Simulation summary

HgCdSSe (space group Pmm2) by PW91 -> calculated bandgap 0.00 eV
CdHg2ZnTe4 (space group Pmm2, #25) by rev-vdW-DF2 -> calculated bandgap 0.00 eV
CaBaTi2O6 (space group P4/mmm), on the lattice of CaPbTi2O6 by AM05 -> calculated bandgap 1.83 eV
Zr2S3Se (space group P3m1, #156) by GLLB-SC -> calculated bandgap 1.19 eV
rock-salt TlCl (space group Fm-3m) by GW (G0W0@LDA) -> calculated bandgap 3.79 eV [expt.: TlCl (CsCl structure, Pm-3m): band gap = 3.25 eV (4.2 K, indirect, X6+ to R6-)]
SrPbZr2S6 (space group Pmm2, #25) by HSE06@PBE -> calculated bandgap 1.76 eV
TaVO5 (space group Pm, #6) by LDA -> calculated bandgap 0.81 eV
Pd2CuAl (space group P-6m2), at 4 GPa by LDA -> calculated bandgap 0.00 eV
InGaAl2N4 (space group Cm, #8), uniaxial [001] strain of +4.5% by PBE+D4 -> calculated bandgap 1.39 eV
K2TaNbO6 (space group Amm2) by HSE06@PBE -> calculated bandgap 3.69 eV [expt.: KTa0.5Nb0.5O3 (alloy): band gap = 3.6 eV]
alpha-potassium bifluoride (space group I4/mcm, #140), uniaxial [110] strain of -0.75% by PBEsol -> calculated bandgap 7.07 eV
CsRbSnF6 (space group P3m1, #156) by PBE0@PBE -> calculated bandgap 8.62 eV
lanthanum tantalate (space group P2/c, #13) by BLYP -> calculated bandgap 3.79 eV
SnBrCl (space group P4/nmm, #129) by PBE -> calculated bandgap 2.43 eV
Cu2HfVO4 (space group P4/mmm, #123) by PBEsol -> calculated bandgap 0.00 eV
HfSiO4 (space group I41/a), on the lattice of HfGeO4 by HSE06@PBE -> calculated bandgap 6.62 eV [expt.: unstrained HfSiO4 (amorphous): band gap = 6.0 eV]
CaCd2P2 (space group P-3m1, #164), under an applied pressure of 6 GPa by PBE+D3(BJ) -> calculated bandgap 1.21 eV [expt.: CaCd2P2 (P-3m1) at ambient pressure: band gap = 1.58 eV (powder, photoluminescence)]
α-germanium telluride (space group R3m, #160) by GW (G0W0@PBEsol) -> calculated bandgap 0.45 eV [expt.: optical gap = 0.8 eV (crystalline, approximate absorption edge, probably Burstein-shifted above the true gap)]
SnSi2Ge3 (space group I-4m2, #119) by HSE06 -> calculated bandgap 0.84 eV
Zn3Sn5O8 (space group P4mm, #99) by HSEsol (remark: doubtful: the step to a band edge, which was taken from another method's bands, may not hold here) -> calculated bandgap 0.00 eV
Ga3AlP2Sb2 (space group Fmm2, #42) by HSE06@PBE -> calculated bandgap 0.81 eV
MgNiFe4O8 (space group R3m, #160), -2.4% (0001) biaxial strain by HSE06 (remark: not the ground state) -> calculated bandgap 2.31 eV [expt.: MgNiFe4O8 (alloy, Fd-3m): band gap = 1.92 eV (nanostructure, UV-visible spectroscopy)]
In2GaAlO6 (space group R3, #146), under an applied pressure of 4 GPa by HSE06@PBE -> calculated bandgap 3.92 eV
Ca2InTaO6 (space group I4/m, #87), lattice fixed to that of Sr2InTaO6 by HSE06@PBE -> calculated bandgap 5.37 eV